Compound	Symmetry	System	Functional	Remark	Result	lab value
NiAl	#198	-	EAM (force field)	-	V/N 14.3 Å^3/atom	NiAl (Pm-3m): volume = 11.96 Å³/atom (diffraction)
Ba2TiSe4	I4/mmm	(100) surface, 12.3 Å film	r2SCAN	-	E_surf 0.45 J/m^2	-
ZnIn2SnAs4	#121	arsenic-site tellurium (TeAs), 1 in 16	r2SCAN	doubtful	substitution energy E_sub 0.52 eV	-
CdTe	#62	(110)-oriented surface, 7.9 Å film	HSE06	-	IP 5.67 eV	CdTe (F-43m): ionisation energy = 5.8 eV ((110) face)
Pd6ZnSi	I4/mmm	(100) surface, 6.1 Å film	r2SCAN	-	average nearest-neighbor distance ⟨d_NN⟩ 2.539 Å; slab thickness between the outermost nuclei 4.750 Å; shortest interatomic distance 2.387 Å	-
Au4Si	-	(110)-oriented film, about 8 Å thick, with Cd for the outermost Au	HSE06	doubtful: this k-mesh is coarse for a metal	electron work function 3.64 eV	-
K5CoPoO2	#123	polonium-site bismuth (BiPo), 1 in 4	HSE06	-	theoretical largest gap near E_F 1.423 eV; total spin magnetic moment of the cell 9 μ_B; largest atomic spin magnetic moment 1.918 μ_B	-
GeSiO4	#113	neutral oxygen-site vacancy (VO) (next to 1 Ge and 2 Si), 24-atom cell, from the pure elements	MS2	doubtful: it includes the strain energy of another functional's geometry	E_f 5.25 eV	-
La6In2NO	#225	neutral lanthanum-site vacancy (VLa), 40-atom cell, from the pure elements	r2SCAN	doubtful	E_f 2.07 eV	-
Sn2ZnO3	Pmmn	sheet, 1 layer	HSE06+D3	-	IP 5.84 eV	-
Nb2Pt	-	(101)-oriented film, about 12 Å thick, with Ta for the outermost Nb	HSE06	-	electron work function 4.54 eV	-
Hf2TaS2Se4	P3m1	neutral Se-on-S antisite (next to 3 Ta), 36-atom cell, from the pure elements	HSE06+D3(BJ)	doubtful: it includes the strain energy of another functional's geometry	E_f 0.31 eV	-
KCO2H	#63	(100)-oriented surface, 5.8 Å film	SCAN	-	electron affinity (EA) 2.00 eV	-
HfVGa	#129	(100)-oriented surface, 7.4 Å film	LDA	-	electronic density of states near the Fermi level (within about 0.2 eV) 1.118 states/eV per atom	-
Ti8Zn	I4/mmm	(100) surface, 8.6 Å film	PBEsol	-	theoretical bandgap energy 0.00 eV	-
ZrRuAl	Cmcm	(100) surface, 8.2 Å film	HSE06	-	electron work function 4.32 eV	-
Co3Cu2	R-3m	(10-11) surface, 8.5 Å film	r2SCAN	-	electron work function 4.53 eV	-
SrMg2As2	#164	(11-20)-oriented surface, 13.2 Å film	vdW-DF-cx	-	theoretical minimum direct band gap 1.392 eV	-
Mg3Zn8Al	#160	aluminum-site germanium (GeAl), 1 in 4	HSE06	doubtful	electronic density of states near the Fermi level (within about 0.4 eV) 0.219 states/eV per atom	-
Nb4WSi3	#140	(101)-oriented surface, 11.2 Å film	r2SCAN	-	theoretical bandgap energy 0.00 eV	-
monoclinic LaTaO4	-	oxygen-site sulfur (SO) (site 4 of 4), 1 in 16	r2SCAN	-	substitution energy E_sub 3.58 eV	-
RuCo4Si5	#65	-	MS-B86bl	-	magnetization M 0.33 Bohr magnetons per atom	-
ZrNb3N4	#187	(11-20)-oriented surface, 7.5 Å film	r2SCAN+D3(BJ)-ATM+SOC	doubtful: it includes the strain energy of another functional's geometry	E_surf 2.94 J/m^2	-
CaWO4	#13	neutral tungsten-site vacancy (VW), 24-atom cell, from the pure elements	HSE06	-	E_f 13.06 eV	-